Task: estimate the PET-OMAD-S (machine-learned potential) result for Sr4Ir4Ga2SiGe (I4mm) (+1.2% uniaxial strain along [100]).
Answer: atomic volume 22.6 Å^3/atom

Task: estimate the PET-OMAD-S (machine-learned potential) result for stannite silver zinc tin sulfide (pressure: 1.5 GPa).
Answer: atomic volume 21.8 Å^3/atom

Task: estimate the r²SCAN result for BaRh3Sn2 (P6/mmm) (-2% biaxial strain in the (11-20) plane).
Answer: atomic volume 20.7 Å^3/atom

Q: What does PET-MAD-S 1.6 (machine-learned potential) give for Cu2ZnGeSTe3 (Aem2)?
A: The atomic volume is 25.0 Å^3/atom.

Q: What does r²SCAN give for Cd3Zn5S4Se4 (P3m1) (pressure: 2 GPa)?
A: The atomic volume is 22.6 Å^3/atom.

Task: estimate the HSE06 result for 2H-ScCuO2.
Answer: atomic volume 12.9 Å^3/atom
Experimentally, it has a volume of 12.77 Å³/atom (100 K, diffraction).

Q: What does MACE-MPA-0 (machine-learned potential) give for EuRh2 (Fd-3m) (-2.4% biaxial strain in the (001) plane)?
A: The atomic volume is 18.3 Å^3/atom.
When unstrained EuRh2 (Fd-3m) is measured, the volume is 17.73 Å³/atom (diffraction).

Q: What does r2SCAN+D3(BJ)-ATM give for CdHfN2 (P3m1)?
A: The atomic volume is 13.5 Å^3/atom.

Task: estimate the HSE03 result for LaCoAl6 (P4/mmm).
Answer: atomic volume 18.5 Å^3/atom

Q: What does r2SCAN+D3(BJ) give for C3H7NO2 (P-1)?
A: The atomic volume is 8.9 Å^3/atom.
Experiment gives it a volume of 9.91 Å³/atom (diffraction).

Q: What does PBEsol give for In3Al2P4As (Imm2)?
A: The atomic volume is 23.8 Å^3/atom.

Q: What does SevenNet-l3i5 (machine-learned potential) give for MoRu2Al6 (Fmmm) ((001) plane strained biaxially by -0.5%)?
A: The atomic volume is 14.4 Å^3/atom.

Q: What does PBEsol give for layered perovskite Sr2MoO4 (I4/mmm)?
A: The atomic volume is 13.8 Å^3/atom.

Task: estimate the rVV10 result for Nb2WReS8 (Pmm2) (ordered Pmm2 structure with 57% unlike-atom pairs).
Answer: atomic volume 19.0 Å^3/atom

Task: estimate the HSE06 result for ScPtCuZn (F-43m).
Answer: atomic volume 15.6 Å^3/atom

Q: What does HSE06 give for CsSrBi (P4/nmm) (pressure: 3 GPa)?
A: The atomic volume is 43.6 Å^3/atom.

Q: What does r²SCAN give for LaAu2ZnGe (P4/nmm)?
A: The atomic volume is 20.8 Å^3/atom.

Q: What does PBEsol give for Y2TiMoCSi2 (Cm) (ordered Cm structure with 100% unlike-atom pairs)?
A: The atomic volume is 17.4 Å^3/atom.

Q: What does LDA give for La2Te2HF (P-6m2)?
A: The atomic volume is 22.1 Å^3/atom.

Task: estimate the SCAN+rVV10 result for K2Ti2O5 (potassium dititanate) (C2/m).
Answer: atomic volume 15.4 Å^3/atom

Q: What does PET-OMAD-S (machine-learned potential) give for Zr2Cu3AgGe4 (C222)?
A: The atomic volume is 15.8 Å^3/atom.

Q: What does r²SCAN give for Ga6AlPSb6 (Imm2)?
A: The atomic volume is 27.5 Å^3/atom.

Task: estimate the PET-OMat-S (machine-learned potential) result for TiFe2Si3 (Cmmm).
Answer: atomic volume 14.0 Å^3/atom

Q: What does PET-OMat-S (machine-learned potential) give for InAl5B2N8 (P3m1)?
A: The atomic volume is 10.1 Å^3/atom.

Q: What does r²SCAN give for YbPt (Pm-3m) ((111) plane strained biaxially by +1.2%) (remark: doubtful)?
A: The atomic volume is 20.6 Å^3/atom.
In the lab, unstrained YbPt (Pnma) shows a volume of 20.63 Å³/atom (diffraction).

Task: estimate the r²SCAN result for CaLa2Zn6 (P6/mmm) (under uniaxial strain of +0.75% in the [0001] direction).
Answer: atomic volume 22.5 Å^3/atom

Q: What does PET-OMat-S (machine-learned potential) give for Hf3IrPdIn3 (P-6) ((11-20) plane strained biaxially by +2%)?
A: The atomic volume is 20.8 Å^3/atom.

Task: estimate the PBEsol result for L10 CoNi (P4/mmm) (started as Cmmm).
Answer: atomic volume 10.4 Å^3/atom

Q: What does Stillinger-Weber (force field) give for Cd3HgS3Te (P3m1) (at 4 GPa)?
A: The atomic volume is 25.3 Å^3/atom.

Task: estimate the r²SCAN result for CdSnCl6 (R-3).
Answer: atomic volume 25.0 Å^3/atom

Task: estimate the PET-OMat-S (machine-learned potential) result for MnFe2PdNi2 (Pmmm) (pressure: 4.5 GPa).
Answer: atomic volume 11.4 Å^3/atom

Task: estimate the PBEsol result for Cu2SnBi (P-3m1) (ordered P-3m1 structure with 25% unlike-atom pairs).
Answer: atomic volume 19.6 Å^3/atom